Computed values

We ran PBEsol on tetragonal barium gold zinc silicide (BaAuZn2Si) in No. 107 and found that its elastic constant C33 is 105.7 GPa, its elastic constant C44 is 43.41 GPa, its Drude plasma energy (mean over directions) is 5.196 eV, its Drude plasma energy (in the basal plane) is 5.011 eV, its Drude plasma energy (along c) is 5.547 eV and its resistivity times mean free path, ρλ (mean over directions) is 14.31 10⁻¹⁶ Ω m².

When monoclinic Rb5InC2O6F2 in No. 6 is calculated with r2SCAN (remark: doubtful), the mean electron mass is 1.12 m_e.

We ran LDA on Sr4CdPbP2As2 in Pm and found that its energy of formation is -0.9 eV/atom.

When MoWO6 in P4/n is calculated with PBEsol, the lowest optical phonon at the zone centre (negative if imaginary) is -186.1 cm⁻¹.

When monoclinic lithium strontium tin nitride (Li4Sr3Sn2N6) in No. 12 is calculated with HSE06, the calculated band gap is 2.6 eV.

When rhombohedral TlAlPAs in No. 160 is calculated with LDA, the elastic constant C33 is 126.5 GPa, the elastic constant C44 is 29.11 GPa, the Poisson's ratio (Hill average) is 0.288, the longitudinal speed of sound in a polycrystal is 4.413 km/s, the transverse speed of sound in a polycrystal is 2.408 km/s and the elastic Debye temperature is 276.6 K.

When orthorhombic Hg2Mg3S2Te3 in No. 44 is calculated with r2SCAN, the density is 5.146 g/cm³, the mean distance to the nearest neighbour is 2.632 Å, the lattice constant a is 4.416 Å, the lattice constant b is 4.423 Å, the lattice constant c is 30.43 Å and the mean distance from the Mg site to its 4 nearest neighbours is 2.640 Å.

When tetragonal TiMoPt6 intermetallic in No. 123 is calculated with PET-OMat-S (machine-learned potential), the elastic constant C44 is 118.8 GPa, the Poisson's ratio (Hill average) is 0.318, the longitudinal speed of sound in a polycrystal is 4.531 km/s, the transverse speed of sound in a polycrystal is 2.341 km/s and the elastic Debye temperature is 313.0 K.

We ran HSE06+D3(BJ) on trigonal zirconium platinum selenide (Zr3PtSe8) in No. 164 (at 1.5 GPa) and found that its density of states within about 0.4 eV of the Fermi level is 0.106 states/eV per atom.

When tetragonal iron cobalt palladium nitride (FeCo2PdN) in No. 123 is calculated with rVV10, the energy of formation is 0.0 eV/atom.

We ran PBEsol on tetragonal gold gallium sulfide (AuGaS2) in No. 84 (same cell size and shape as AuAlS2) (remark: without LO-TO splitting) and found that its top optical phonon is 377 cm-1.

We ran vdW-DF3-opt2 on trigonal AlBNP in No. 156 ((0001) plane strained biaxially by -1.5%) and found that its energy relative to the unstrained cell is 7.345 meV/atom and its mean in-plane stress, positive in tension is -6.902 GPa.

We ran TASK on AlSiTe in R-3m and found that its mean electron mass is 0.41 m_e.

We ran r2SCAN+rVV10 on rhombohedral Mg2Zn3S2Se3 in No. 160 and found that its calculated smallest direct gap is 2.194 eV.

When monoclinic TlSbF4 in No. 5 is calculated with SevenNet-l3i5 (machine-learned potential) (remark: doubtful: it relaxed to a cell whose proportions differ from the given one's by over 8%), the energy of formation is -2.2 eV/atom.

When tetragonal Ti6AlSn intermetallic in No. 123 is calculated with HSE06 (remark: doubtful: it includes the strain energy of another functional's geometry), the energy of formation is -0.3 eV/atom.

We ran r2SCAN on WMo2Cr in F-43m (-2.25% biaxial strain in the (001) plane, other dimensions held) and found that its energy relative to the unstrained cell is 33.21 meV/atom and its mean in-plane stress, positive in tension is -17.12 GPa.

We ran r2SCAN on tetragonal TaNbCo4Al6 intermetallic in No. 139 (+1% (100) biaxial strain, out-of-plane dimension fixed) and found that its density of states within about 0.4 eV of the Fermi level is 0.496 states/eV per atom, its energy relative to the unstrained cell is 3.298 meV/atom and its mean in-plane stress, positive in tension is 3.973 GPa.

We ran PET-OMat-S (machine-learned potential) on orthorhombic VWAl intermetallic in No. 63 (remark: without LO-TO splitting) and found that its top optical phonon is 381 cm-1.

When Ti2MoAl2 in C2/m is calculated with HSEsol, the volume is 16 Å³/atom.

When hexagonal mercury scandium gold silicide (HgScAu2Si2) in No. 187 ((0001) plane strained biaxially by +4.5%) is calculated with LDA, the density of states within about 0.2 eV of the Fermi level is 0.300 states/eV per atom, the energy relative to the unstrained cell is 39.75 meV/atom and the mean in-plane stress, positive in tension is 7.470 GPa.

We ran PBEsol on trigonal CsK2ScP2O8 in No. 164 (uniaxially strained by +2.4% along [11-20], zero transverse strain) (remark: without LO-TO splitting) and found that its top optical phonon is 1131 cm-1.

When zinc telluride ((001) plane strained biaxially by -0.5%) is calculated with bond-order (force field), the energy relative to the unstrained cell is 0.292 meV/atom and the mean in-plane stress, positive in tension is -0.344 GPa.

We ran r2SCAN on NbRhPtPd in I-4m2 and found that its density of states within about 0.2 eV of the Fermi level is 0.609 states/eV per atom, its mean Fermi velocity is 3.884 10⁵ m/s, its Drude plasma energy (mean over directions) is 4.767 eV, its Drude plasma energy (in the basal plane) is 4.651 eV, its Drude plasma energy (along c) is 4.992 eV and its resistivity times mean free path, ρλ (mean over directions) is 10.86 10⁻¹⁶ Ω m².

When tetragonal AlBAs2 in No. 115 is calculated with r2SCAN0, the volume is 18 Å³/atom.

When orthorhombic MgRhZn intermetallic in No. 38 ((100) plane strained biaxially by +2%) is calculated with HSE06, the calculated band gap is 0.0 eV.

We ran PET-OMat-S (machine-learned potential) on monoclinic barium gold phosphide (BaAu2P2) in No. 11 and found that its lowest optical phonon at the zone centre (negative if imaginary) is 10.98 cm⁻¹.

We ran N12 on rhombohedral Ga5P3Sb2 in No. 160 and found that its volume is 23 Å³/atom.

When trigonal Pt3TeSSe4 in No. 156 is calculated with rVV10, the volume is 22 Å³/atom.

We ran r2SCAN on rhombohedral GaAl3BAs5 in No. 160 ((0001) plane strained biaxially by +1.5%) and found that its volume is 22 Å³/atom.

When 3C-aluminium nitride ((001) plane strained biaxially by +1%) is calculated with HSE06, the calculated band gap is 4.5 eV. As measured, unstrained AlN (zincblende, F-43m) has a band gap of 5.34 eV.

We ran r2SCAN on BaAl2 in Fd-3m and found that its density is 4.122 g/cm³, its mean distance to the nearest neighbour is 3.182 Å, its lattice constant a is 8.511 Å and its mean distance from the Al site to its 6 nearest neighbours is 3.009 Å. Measurements on it find a = 8.702 Å.